DFT results

optB86b-vdW run on Heusler GeMnRu2 finished: m_spin(Mn) = 2.99 μ_B [experiment: ordered moment 3.8 μB (for Mn, neutron diffraction)]
rVV10 run on BiMn2O5 (Pbam) finished: m_spin(Mn) = 2.96 μ_B
PBEsol run on cubic elpasolite Cs2F6KMn finished: m_spin(Mn) = 3.13 μ_B
PBE0 run on Heusler GaMn2V finished: m_spin(Mn) = 3.94 μ_B, m_spin(V) = 2.48 μ_B [experiment: ordered moment 1.28 μB (for Mn, with roughly 8% anti-site disorder, at 6 K, by neutron diffraction), ordered moment 0.7 μB (for V, with roughly 8% anti-site disorder, at 6 K, by neutron diffraction)]
rev-vdW-DF2 run on MnIrSn (F-43m) finished: m_spin(Mn) = 3.45 μ_B
revTPSS run on tetragonal dimanganese antimonide finished: m_spin(Mn) = 3.38 μ_B [experiment: ordered moment 2.1 μB (for Mn, site I, neutron diffraction)]
r2SCAN+D3 run on half-Heusler MnNiSb (F-43m) finished: m_spin(Mn) = 3.85 μ_B, m_spin(Ni) = 0.19 μ_B [experiment: ordered moment 3.85 μB (for Mn, XMCD sum rules), ordered moment 0.19 μB (for Ni, at 15 K, by polarised neutron scattering)]
r2SCAN run on L21 GaMnRu2 finished: m_spin(Mn) = 3.05 μ_B
SCAN run on alpha-MnMoO4 (C2/m) finished: m_spin(Mn) = 4.06 μ_B
HSE06 run on α-MnS (Fm-3m) finished: m_spin(Mn) = 4.43 μ_B [experiment: ordered moment 5 μB (α, for Mn, low temperature, neutron diffraction)]
LDA run on YMnO3 (P63cm) finished: m_spin(Mn) = 2.91 μ_B [experiment: ordered moment 3.24 μB (hexagonal, for Mn, 6 K, neutron powder diffraction)]
B3LYP run on Mn3Sn (No. 194) finished: m_spin(Mn) = 4.26 μ_B [experiment: ordered moment 3 μB (hexagonal, AB-stacked breathing kagome, for Mn, neutron diffraction)]